| Crystal | Symmetry | System | Theory | Remark | Result | experimental value |
|---|---|---|---|---|---|---|
| Cd3S2Te | P63mc | - | PET-OMAD-S (machine-learned potential) | - | mean lattice thermal conductivity at 300 K 3.145 W/(m K); lattice thermal conductivity across the c axis at 300 K 3.406 W/(m K); lattice thermal conductivity along the c axis at 300 K 2.623 W/(m K); mean lattice thermal conductivity at 300 K with a single isotope of each element 3.200 W/(m K) | - |
| CaPtCN | P4/nmm | - | GGA-PBEsol | - | volume 13 Å³ per atom | - |
| Cr2MoVN4 | P3m1 | biaxially strained by +1.6% in the (0001) plane | GGA-PBEsol | - | lowest optical phonon at the zone centre (negative if imaginary) 158.3 cm⁻¹ | - |
| ScPSe | I4/mmm | - | HSE | doubtful: the k-mesh, or the interpolation on it, may be too coarse | density of states within about 0.2 eV of the Fermi level 0.044 states/eV per atom | - |
| ordered SrS0.25Se0.75 | P4/mmm | - | GGA-PBEsol | - | volume 29 Å³ per atom | - |
| W2Co3Cu | R-3m | - | HSEsol | doubtful: the cells may be in different spin or electronic states, so their differences needn't come from the stated change | volume 12 Å³ per atom | - |
| Si5C | P3m1 | - | GFN1-xTB (tight binding) | without LO-TO splitting | highest zone-center phonon 635 cm⁻¹ | - |
| RePt8 | I4/mmm | - | HSEsol | - | volume 15 Å³ per atom | - |
| SrGdAu2Ga2 | P-3m1 | - | GGA-PBEsol | - | magnetic moment 1.2 μB per atom | - |
| TaPt2Ni | I4/mmm | - | SevenNet-l3i5 (machine-learned potential) | - | formation energy -0.6 eV per atom | - |
| Ca3AlGa2Si2TaO14 | C2 | - | GGA-PBEsol | - | shear modulus (Hill average) 38.74 GPa; Young's modulus (Hill average) 103.8 GPa; highest zone-centre vibration of the computed cell 974.8 cm⁻¹; energy of mixing from Ca3Ga3Si2TaO14 and Ca3Al3Si2TaO14 in the P321 structure 0.383 meV/atom; Poisson's ratio (Hill average) 0.340; longitudinal speed of sound in a polycrystal 5.977 km/s | - |
| SrPdZn | P-6m2 | - | GGA-PBEsol | - | density of states within about 0.2 eV of the Fermi level 0.424 states/eV per atom; mean Fermi velocity 6.674 10⁵ m/s; shear modulus (Hill average) 21.23 GPa; Young's modulus (Hill average) 56.48 GPa; elastic constant C11 101.5 GPa; elastic constant C12 64.99 GPa | - |
| MnO | Cmc21 | - | r²SCAN | - | highest zone-centre vibration of the computed cell 498.7 cm⁻¹; largest spin moment on one atom 4.079 μB | MnO (Fm-3m): ordered moment = 4.79 μB (for Mn) |
| WRuNi2 | I-4m2 | - | r2SCAN+rVV10 | - | density of states within about 0.2 eV of the Fermi level 0.785 states/eV per atom; mean Fermi velocity 3.045 10⁵ m/s; Drude plasma energy (mean over directions) 4.538 eV; Drude plasma energy (in the basal plane) 4.285 eV; Drude plasma energy (along c) 5.006 eV; resistivity times mean free path, ρλ (mean over directions) 10.04 10⁻¹⁶ Ω m² | - |
| A-type Gd2O3 | - | -3.6% (10-10) biaxial strain, out-of-plane dimension fixed | r²SCAN | - | largest spin moment on one atom 6.888 μB; energy relative to the unstrained cell 38.62 meV/atom; mean in-plane stress, positive in tension -13.13 GPa | - |
| HfNbW2C4 | Cmmm | - | TM | - | density of states within about 0.2 eV of the Fermi level 0.340 states/eV per atom | - |
| HgTe | F-43m | -1% uniaxial strain along [111] | PET-OMAD-S+D3(BJ) (machine-learned potential) | - | volume 33 Å³ per atom | unstrained HgTe (F-43m): volume = 33.70 Å³/atom (diffraction) |
| Bi2O2Se | I4/mmm | - | optB88-vdW | - | formation energy -1.1 eV per atom | formation enthalpy = -437.7 kJ/mol (298 K, temperature dependence of measured decomposition pressure) |
| HgGeS | P3m1 | +2.4% (0001) biaxial strain, out-of-plane dimension fixed | LDA | doubtful: it relaxed to a cell whose proportions differ from the given one's by over 8% | lowest optical phonon at the zone centre (negative if imaginary) 29.40 cm⁻¹ | - |
| Sc2HfCu | P4/mmm | -1% uniaxial strain parallel to [001] | HSE12s+SOC | - | computed band gap 0.0 eV | - |
| Ba3HfZr2O9 | P-3m1 | - | revPBE0 | - | computed band gap 5.6 eV | - |
| Mo2SnN | P63/mmc | - | HSE | - | computed band gap 0.0 eV | - |
| InGa3PSb2As | Pmm2 | - | GGA-PBEsol | without LO-TO splitting | highest zone-center phonon 309 cm⁻¹ | - |
| Cd3ZnS2Te2 | R3m | - | HSE | - | electron effective mass 0.14 electron masses | - |